According to r2SCAN, KO3Br [R3m] (under biaxial strain of +3.6% in the (0001) plane) has a m_e* of 0.71 mₑ.

According to r2SCAN, Ba2N [R-3m] has a ρλ figure of merit for basal-plane transport of 24.52 10⁻¹⁶ Ω m² and a ρ × λ parallel to the c axis of 111.8 10⁻¹⁶ Ω m².

At the PBEsol level, β-silicon carbide (+2% [110] uniaxial strain, lateral dimensions fixed) shows a nearest-neighbor distance averaged over all atoms of 1.895 angstrom, a shortest bond length from Si to its first coordination sphere of 1.895 angstrom and a longest Si bond length in the first coordination shell of 1.910 angstrom.

According to PBEsol on HSE06 bands + SOC, GaB2N2P [I-4m2] (under biaxial strain of +2.4% in the (001) plane) has a spherically averaged electron mobility μ_n (300 K) of 151.5 cm² V⁻¹ s⁻¹, a mean μ_e in the strained plane at 300 K of 207.1 cm² V⁻¹ s⁻¹, a mobility of electrons along the normal to the strained plane at T = 300 K of 40.48 cm² V⁻¹ s⁻¹, a directionally averaged hole mobility at 300 K of 118.5 cm² V⁻¹ s⁻¹, a mean μ_p within the strained plane at T = 300 K of 135.9 cm² V⁻¹ s⁻¹ and a 300 K hole mobility in the direction normal to the strained plane of 83.69 cm² V⁻¹ s⁻¹.

At the GW (G0W0 from PBE) level, ordered Si0.5Ge0.5 [P-6m2] (under biaxial strain of +2.4% in the (0001) plane) shows a theoretical direct band gap of 0.638 eV.

According to revTPSS, rutile tin dioxide [P42/mnm] (under biaxial strain of -3% in the (001) plane) has an E_strain of 23.42 meV/atom and a mean in-plane stress σ_∥ (positive = tensile) of -9.322 GPa.

According to PBEsol, rhombohedral aluminum carbide [R-3m] (under biaxial strain of -2.4% in the (0001) plane, other dimensions fixed) has an E_strain of 19.93 meV/atom and a mean in-plane stress σ_∥ (positive = tensile) of -12.21 GPa.

At the HSE06@PBE level, strontium fluoride (SrF2) [Fm-3m] (using the BaF2 cell parameters) shows a theoretical energy gap of 8.1 eV.

According to PBEsol, Hf2Pd [I4/mmm] (under biaxial strain of +1% in the (001) plane) has a mean atomic volume of 19 Å3/atom. When unstrained Hf2Pd (I4/mmm) is measured, the volume is 19.48 Å³/atom (diffraction).

At the r2SCAN level, zinc-blende gallium arsenide (2 GPa) shows a theoretical direct band gap of 1.154 eV. As measured, GaAs (F-43m) at ambient pressure has a band gap of 1.35 eV (direct).

At the PBEsol level, ScAuO2 [P63/mmc] shows a unit cell dimension a of 3.213 angstrom, a cell parameter along the c axis of 12.13 angstrom, a mass per unit volume of 8.392 g/cm3 and a nearest-neighbor distance averaged over all atoms of 2.053 angstrom.

At the GLLB-SC level, cubic aluminum phosphide (ε_[001] = -1%, uniaxial) (remark: doubtful: the result may have an error that comes from the set-up or the analysis) shows a m_e* of 0.35 mₑ.